{"formula": "Ag3 P1 Se4", "sg": "#31", "case": "(001) biaxial strain, ε = +1.5%", "xc": "r2SCAN meta-GGA", "average volume per atom [Å³/atom]": 24.7}
{"formula": "CdAl4As2P2S", "sg": "Pm", "case": "-0.75% biaxial strain in the (001) plane", "xc": "r2SCAN meta-GGA", "elastic strain energy [meV/atom]": 1.380, "mean biaxial stress (tension positive) [GPa]": -1.283}
{"formula": "Cs2 Pb1 Se6 Sn1", "sg": "#1", "case": "(001) biaxial strain, ε = +2%", "xc": "DFT (PBEsol)", "mh* (harmonic average over directions) [m₀]": 1.739, "elastic strain energy [meV/atom]": 1.603, "mean biaxial stress (tension positive) [GPa]": 0.376}
{"formula": "Ni1 O3 Se1", "sg": "#62", "case": "(001) biaxial strain, ε = -1.5%", "xc": "HSE06 hybrid DFT", "remark": "not the ground state", "d_max from O to its first coordination shell [angstrom]": 1.719, "strain component in the direction normal to (001) [%]": 1.137}
{"formula": "Mg4S2SeTe", "sg": "P3m1", "case": "+1% biaxial strain in the (0001) plane", "xc": "HSE06@PBE", "theoretical minimum direct band gap [eV]": 2.313}
{"formula": "Hg3 Se4 Sn1", "sg": "#121", "case": "-1% uniaxial deformation along [100]", "xc": "HSE06 hybrid DFT", "theoretical band gap Eg [eV]": 0.73}
{"formula": "F6 Mo1", "sg": "#162", "case": "pressurized to 1 GPa", "xc": "r2SCAN+D3(BJ)", "average volume per atom [Å³/atom]": 12.9, "experiment": "F6 Mo1 (Pnma) at ambient pressure: volume = 14.16 Å³/atom (diffraction)"}
{"formula": "Cr1 N2 W1", "sg": "#25", "case": "(001) biaxial strain, ε = -0.8%", "xc": "r2SCAN meta-GGA", "lattice constant a [angstrom]": 2.734, "unit cell dimension b [angstrom]": 2.765, "lattice constant c [angstrom]": 4.828, "calculated density [g/cm³]": 12.01, "mean distance to the closest neighbouring atom [angstrom]": 2.097, "minimum distance from W to its nearest neighbors [angstrom]": 2.115}
{"formula": "Fe1 Mn1 Ni6", "sg": "#123", "xc": "r2SCAN meta-GGA", "remark": "doubtful: it includes the strain energy of another functional's geometry", "formation energy [eV/atom]": -0.17}
{"formula": "Al3 Fe1 Rh2", "sg": "#123", "xc": "r2SCAN meta-GGA", "DOS within ~0.2 eV of EF [states/eV per atom]": 0.356, "GH [GPa]": 130.1, "Young's modulus E in the Hill approximation [GPa]": 323.3, "C11 [GPa]": 374.3, "C12 [GPa]": 121.0, "C13 [GPa]": 130.0}
{"formula": "Pd1 Se4 Sn1", "sg": "#12", "case": "initial symmetry P-1", "xc": "rVV10", "bulk modulus K [GPa]": 46}
{"formula": "Al1 Mg3 Pt4", "sg": "#139", "xc": "r2SCAN meta-GGA", "formation energy [eV/atom]": -0.98}
{"formula": "Ag6 Co3 Cu6 Ru1", "sg": "#6", "case": "-0.5% uniaxial deformation along [100]", "xc": "PET-OMat-S (machine-learned potential)", "average volume per atom [Å³/atom]": 14.1}
{"formula": "HfTiFe3As2", "sg": "R3m", "xc": "HSE06 hybrid DFT", "average volume per atom [Å³/atom]": 13.2}
{"formula": "Cd5 Hg1 S3 Te3", "sg": "#8", "xc": "HLE17", "conduction-band effective mass [m₀]": 0.14}
{"formula": "Al2 Au2 Ni2 Ta1 Zr1", "sg": "#156", "xc": "PET-OMat-S (machine-learned potential)", "formation energy [eV/atom]": -0.45}